Computed values

formula	symmetry	system	method	remark	result	experimental value
Ta3MoZn8	P3m1	neutral point defect V(Zn) (site 4 of 4), 36 atoms/cell	r2SCAN meta-GGA	-	density of states within about 0.4 eV of the Fermi level 0.445 states/eV per atom	-
Hf2ZrSn2Se10	P-1	Br substituting for Se (next to 1 Hf and 2 Sn), 1 in 20	r2SCAN+D3(BJ)	-	lattice constant a 3.781 Å; lattice constant b 7.336 Å; lattice constant c 14.71 Å; mean distance from the doped site to its 3 nearest neighbours 2.896 Å; change in volume per atom 0.787 %	-
Co4Pt6Ni2CuAu3	P1	-	MACE-MPA-0 (machine-learned potential)	-	bulk modulus 205 GPa	-
ordered CaCuP0.5As0.5(11-20) slab	P-6m2	6.1 Å thick layer	BEEF-vdW	-	electron affinity 4.07 eV	-
Y2Te3(001) slab	Fddd	19.3 Å thick layer	DFT-LDA	-	electron affinity 4.43 eV	-
Ga8Te3Se5	-	As substituting for Se (site 1 of 5) in a sheet, 10% As	DFT (PBEsol)	doubtful	ionization energy 5.45 eV	-
Ti5Ir3	P6_3/mcm	neutral point defect N(i), 32-site supercell, all Δμ = 0 relative to the elemental phases	BLYP	doubtful: it includes the strain energy of another functional's geometry	defect formation energy -3.51 eV	-
chalcopyrite CuInS2	-	point defect As(In), sublattice concentration 1/8	SOGGA11	doubtful: it includes the strain energy of another functional's geometry	substitution energy 2.45 eV	-
Ir3Ni(100) slab	I4/mmm	7.5 Å thick layer	DFT-LDA	-	density of states within about 0.2 eV of the Fermi level 1.605 states/eV per atom	-
In6N2P3As	Cm	neutral point defect V(In) (site 2 of 4), 36 atoms/cell	PBEsol+D3(BJ)	doubtful: the moment doesn't fit the electron count, so bands are partly filled on this k-mesh	net spin moment of the cell 0.654 μB; largest spin moment on one atom 0.121 μB	-
WPt6Cu	P4/mmm	point defect Ni(Cu), sublattice concentration 1/4	r2SCAN+rVV10	-	density of states within about 0.4 eV of the Fermi level 0.644 states/eV per atom; spin polarisation near the Fermi level -6.56 %; net spin moment of the cell 1.989 μB; largest spin moment on one atom 1.167 μB	-
atokite (Pd3Sn)	-	point defect Fe(Pd), sublattice concentration 1/24	HSE06 hybrid DFT	doubtful: the moment doesn't fit the electron count, so bands are partly filled on this k-mesh	computed gap between filled and empty levels 0.000 eV; net spin moment of the cell 3.256 μB; largest spin moment on one atom 3.494 μB	-
θ-Al2O3	C2/m	point defect Nb(Al) (6-fold site), sublattice concentration 1/12	r2SCAN+rVV10	-	net spin moment of the cell 2 μB	-
SiGe	Imm2	neutral Si vacancy (site 3 of 5), 32-atom cell, Si-rich	r2SCAN meta-GGA	-	defect formation energy 3.25 eV	-
Ag2Al(100) slab	P4/nmm	7.1 Å thick layer	DFT (PBEsol)	doubtful	density of states within about 0.2 eV of the Fermi level 0.452 states/eV per atom	-
Pb4Sn3Se2Te5	Cm	point defect Na(Pb) (site 4 of 4), sublattice concentration 1/12	DFT (PBEsol)	-	substitution energy -0.59 eV	-
HfSeH2	R3m	neutral point defect V(Hf), 32 atoms/cell	DFT (PBEsol)	doubtful	net spin moment of the cell 0.444 μB; largest spin moment on one atom 0.113 μB	-
Y2ScRh3	-	(010) thin film, around 14 Å thick, {110} surface in the parent cubic setting, substitutional Co on the outermost Rh sites	BEEF-vdW	-	work function 3.42 eV	-
Pd5CuAs	P4/mmm	point defect Al(As), sublattice concentration 1/4	BEEF-vdW	doubtful: it includes the strain energy of another functional's geometry	substitution energy -0.62 eV	-
GaAl2B2As5	R3m	-	PET-OMat-S+D3(BJ) (machine-learned potential)	-	energy of formation -0.04 eV/atom	-
MgY3Ag4	P4/mmm	-	r2SCAN meta-GGA	-	lattice constant a 5.023 Å; lattice constant c 7.155 Å	-
KLiZnO2	C2/m	(110) surface, 9.4 Å film	HISS	-	computed smallest direct gap 3.725 eV	-
Pt2PdSe6	P-31m	2D sheet, 2-layer slab	r2SCAN+D3(BJ)	-	mean distance to the nearest neighbour 2.507 Å; height between the outermost atoms 7.956 Å; mean spacing of the layers 5.315 Å	-
ordered ZrCuGe0.5Si0.5P	P-4m2	-	TM	-	density of states within about 0.4 eV of the Fermi level 0.169 states/eV per atom	-
Ta2Ru5Co	P4/mmm	point defect Nb(Ta) (next to 4 Co and 8 Ru), x_Nb = 25%	r2SCAN meta-GGA	-	lattice constant a 3.842 Å; lattice constant c 7.628 Å; mean distance from the doped site to its 12 nearest neighbours 2.689 Å; change in volume per atom -0.007 %	-
TaAs2	C2/m	neutral point defect V(As) (6-fold site), 36 atoms/cell	DFT (PBEsol)	-	computed gap between filled and empty levels 0.000 eV	-
Zr2TaFe(110) slab	P4mm	10.9 Å thick layer	DFT-LDA	-	density of states within about 0.2 eV of the Fermi level 1.069 states/eV per atom; spin polarisation near the Fermi level -5.63 %; largest spin moment on one atom 0.706 μB	-
AgCu5P	P4/mmm	neutral point defect V(Ag), 28 atoms/cell	DFT (PBEsol)	-	density of states within about 0.4 eV of the Fermi level 0.362 states/eV per atom	-
Co2Sb3	R-3c	-	PBEsol+DMFT	-	largest lasting moment of a d shell in the paramagnet 0.149 μB; largest instantaneous moment of a d shell 1.349 μB	-
TlInF3(110) slab	C2/m	8.4 Å thick layer	HSEsol	-	computed smallest direct gap 3.772 eV	-
WAs2	Cmc21	-	vdW-DF2	-	density of states within about 0.2 eV of the Fermi level 0.212 states/eV per atom	-
KGdS2(11-20) slab	R-3m	8.1 Å thick layer	HISS	-	computed band gap 3.57 eV	KGdS2 (R-3m): band gap 3.76 eV (doped, band edge in photoluminescence excitation)